Computed values

crystal	symmetry	case	functional	remark	result	experiment
Bi2MoO6	P4_2/mnm, No. 136	tin on the bismuth site (Sn_Bi), 25% Sn substitution	PBE0	doubtful	computed widest gap near the Fermi level 1.505 eV; computed gap between filled and empty levels 1.505 eV	undoped Bi2MoO6 (orthorhombic Aurivillius, Pca21): band gap = 2.56 eV (powder, UV-vis diffuse reflectance)
Mg2CdZn2S5	I-4m2	-	DFT-PBEsol	-	formation energy -1.02 eV/atom	-
VIrCoGa	F-43m	Au substituting for Co, 1 in 8	DFT-r2SCAN	-	substitution energy 1.82 eV	-
BaPt3	C2/m	neutral Pt vacancy (site 2 of 3), 36-atom cell	DFT-r2SCAN	-	density of states within about 0.4 eV of the Fermi level 0.517 states/eV per atom	-
(100)-oriented LaCoAs2 surface	P4/nmm, No. 129	11.7 Å slab	DFT-PBEsol	-	density of states within about 0.2 eV of the Fermi level 0.611 states/eV per atom; largest spin moment on one atom 0.000 μB	-
gamma-TiAl	P4/mmm, No. 123	barium on the titanium site (Ba_Ti), substitution level 1/16	PBEsol+U	-	density of states within about 0.4 eV of the Fermi level 0.912 states/eV per atom	-
Hf2TiN2	C2/m, No. 12	-	DFT-HSE06	-	volume 13.0 Å³/atom	-
Ag4Cd2SiGeS8	Pm, No. 6	-	DFT-r2SCAN	-	density 4.654 g/cm³; mean distance to the nearest neighbour 2.309 Å; lattice constant a 6.632 Å; lattice constant b 7.721 Å; lattice constant c 7.062 Å; β of the conventional cell 90.19 °	-
NbAsO5	P4/n, No. 85	tin on the niobium site (Sn_Nb), substitution level 1/4	DFT-PBEsol	-	net spin moment of the cell 1 μB; largest spin moment on one atom 0.584 μB	-
IrSn4	-	(100) slab, about 13 Å thick, with germanium in place of the outermost tin	DFT-r2SCAN	-	work function 4.59 eV	-
Ti4Fe3RuAl8	P-43m, No. 215	-	DFT-r2SCAN	-	mean electron effective mass 3.81 m_e	-
Y2ScAu	Imm2	(100) surface, 7.1 Å film	DFT-HSE06	-	density of states within about 0.2 eV of the Fermi level 0.712 states/eV per atom	-
GaAl3N3Sb	P3m1, No. 156	ultrathin sheet, 1L	DFT (LDA)	doubtful	density of states within about 0.2 eV of the Fermi level 0.221 states/eV per atom	-
ThCr2Si2-type LaCo2Si2	-	neutral silicon-on-cobalt antisite (Si_Co), 25 atoms per supercell, pure elements as reference	AM05	doubtful: it includes the strain energy of another functional's geometry	formation energy 0.58 eV	-
KNaTl2O2	Cm	Zn substituting for Tl (site 1 of 2), 1 in 12	DFT-HSE06	doubtful	net spin moment of the cell 0.500 μB; largest spin moment on one atom 0.024 μB	-
rutile MgF2	-	-	DFT-r2SCAN	-	elastic constant C44 56.75 GPa; Poisson's ratio (Hill average) 0.278; longitudinal speed of sound in a polycrystal 7.484 km/s; transverse speed of sound in a polycrystal 4.153 km/s; elastic Debye temperature 622.2 K	C44 = 56.5 GPa (single crystal), Poisson's ratio = 0.269, longitudinal speed of sound = 7.41 km/s (rutile, polycrystal, 298 K, ultrasonic pulse), transverse speed of sound = 4.14 km/s (rutile, polycrystal), Debye temperature = 602 K (rutile type, derived from elastic constants)